DFT results

Crystal	Space group	Case	Method	Remark	Result	experimental value
tetragonal LiHf3Rh4	P4/mmm, tetragonal	-	r²SCAN	-	calculated Eg 0.00 eV	-
CsTe2O6	R-3m	(01-12) surface	r²SCAN	-	E_surf 0.67 J/m²	-
stannite Cu2CdSnS4	-	-	r²SCAN+rVV10	-	density ρ 4.83 g cm⁻³; formation energy with respect to competing phases 7 meV atom⁻¹; cohesive energy per atom 3.70 eV atom⁻¹	density 4.77 g/cm³ (tetragonal, X-ray density)
Ba2Zr3ReF20	P1	-	r²SCAN	-	B0 36 GPa	-
hexagonal CaCoOSe	P6_3mc, hexagonal	-	r²SCAN+rVV10	-	density ρ 4.51 g cm⁻³; formation energy with respect to competing phases 13 meV atom⁻¹; cohesive energy per atom 4.97 eV atom⁻¹	-
tetragonal ordered BaHf0.25Ti0.75O3	I4mm, tetragonal	-	r²SCAN	-	density ρ 6.64 g cm⁻³; formation energy with respect to competing phases 8 meV atom⁻¹; cohesive energy per atom 6.59 eV atom⁻¹	-
monoclinic CaLaFeSnO6	Pc, monoclinic	-	HSE06	-	site magnetic moment (max.) 4.05 μB; Js 0.00 T; energetic preference for ferromagnetism over the lowest-lying alternative ordering -16 meV per magnetic atom	-
monoclinic Sr2Ti3O8	C2/m, monoclinic	-	HSE06	-	calculated direct band gap 4.71 eV; calculated band gap including spin-orbit coupling 4.55 eV; density ρ 4.31 g cm⁻³; formation energy with respect to competing phases 29 meV atom⁻¹	-
tetragonal Sr2ZnN2	I4/mmm, tetragonal	-	HSE06	-	calculated direct band gap 1.67 eV; density ρ 4.69 g cm⁻³; formation energy with respect to competing phases -112 meV atom⁻¹	-
monoclinic Mn2Fe3Ga3	Cm, monoclinic	-	a learned potential, on slabs that it relaxed and DFT didn't	-	area-weighted surface energy of the Wulff shape (MLIP-relaxed slabs, no DFT relaxation) 1.69 J/m²; surface area share of the dominant form in the equilibrium morphology (slabs relaxed by ML potential, not DFT) 35 %; flatness of the equilibrium crystal shape from slabs relaxed with a machine-learning potential rather than DFT 1.03; elongation of the Wulff construction from slabs optimized with a machine learning interatomic potential but not with DFT 1.08; Wulff shape sphericity (MLIP-relaxed slabs, no DFT relaxation) 0.93	-
monoclinic ordered IrSn0.0625Si0.9375	Cm, monoclinic	-	r²SCAN	-	B0 221 GPa	-
Tm5Ni2Bi	I4/mcm	-	r²SCAN	4f levels left out	calculated Eg 0.00 eV	-
hexagonal Ti2Nb2GaC3	P6_3/mmc, hexagonal	(0001) face	r²SCAN	-	E_surf 2.16 J/m²	-
RbC4O3N2H4Br	P21/c	-	r²SCAN	-	heat of formation -0.77 eV atom⁻¹	-
InVO4	I-4	-	G0W0@r²SCAN (with r²SCAN's spin-orbit coupling added)	-	calculated direct bandgap Eg,dir (G0W0 with SOC) 5.82 eV; calculated difference between the direct and fundamental band gaps (G0W0+SOC) 0.11 eV	-
monoclinic Sr2(PO4)I	P2_1/c, monoclinic	-	r²SCAN	-	net magnetization 0.00 μB per atom	-
YbO	Fm-3m	-	r²SCAN+rVV10	-	B0 139 GPa	bulk modulus 130 GPa (give or take 10, by x-ray diffraction under pressure)
monoclinic ordered AgAlSe1.5S0.5	C2, monoclinic	-	r²SCAN	-	density ρ 4.72 g cm⁻³; formation energy with respect to competing phases 3 meV atom⁻¹; cohesive energy per atom 3.71 eV atom⁻¹	-
Ce2Mn3Cu9As7	P-6	-	r²SCAN	-	net magnetization 0.00 μB per atom	-
LaSb3O9	Cmcm	-	HSE06	-	calculated direct band gap 3.60 eV; calculated band gap including spin-orbit coupling 3.60 eV	-
triclinic Ag16Hg8CoSi7O32	P1, triclinic	pH: 7	a Pourbaix diagram (r²SCAN, with tabulated energies of ions and oxides)	-	ΔG_pbx (pH 7, 1.23 V) 0.18 eV atom⁻¹; atomic fraction lost to dissolution or gas evolution at pH 7 and 1.23 V (excluding O and H) 97 %; Pilling–Bedworth ratio for the O-containing solids formed at pH 7 and 1.23 V 0.0	-
L11 NiCu	R-3m, rhombohedral	(0001) face	r²SCAN	-	r²SCAN adsorption energy of H2O -0.48 eV	-
orthorhombic YCoC2	Amm2, orthorhombic	-	r²SCAN	-	density ρ 5.98 g cm⁻³; formation energy with respect to competing phases 5 meV atom⁻¹; cohesive energy per atom 6.40 eV atom⁻¹; Fermi-level density of states 0.35 per eV per atom	-
L12 Pt3In	Pm-3m, cubic	-	r²SCAN	-	elastic shear modulus 67 GPa; Young's modulus 183 GPa	-
tetragonal Ca2PdAg	P4/mmm, tetragonal	(1 0 3) face	r²SCAN	-	work function 2.91 eV	-
tetragonal Li2GeVO5	P4/nmm, tetragonal	-	r²SCAN+rVV10	-	net magnetization 0.00 μB per atom	-
Ga4SbP3	I-42m	-	r²SCAN+rVV10	-	elastic shear modulus 51 GPa; Young's modulus 125 GPa	-
TbCu4Ag	F-43m	-	r²SCAN	-	volume 14.8 A^3/atom	-
tetragonal Nb2PdIn	I4/mmm, tetragonal	-	r²SCAN	-	volume 17.6 A^3/atom	-
orthorhombic CdSiN2	Pna2_1, orthorhombic	(1 0 0) face	HSE06, as a correction to r²SCAN+rVV10	-	IP_HSE06 6.00 eV; HSE06 electron affinity 3.14 eV	-
YIr2O6	P-31m	-	r²SCAN	-	density ρ 8.43 g cm⁻³; formation energy with respect to competing phases 70 meV atom⁻¹; cohesive energy per atom 5.59 eV atom⁻¹	-
orthorhombic ZnOsO4	Cmmm, orthorhombic	(0 1 0) face	r²SCAN	-	r²SCAN adsorption energy of H2O -1.02 eV	-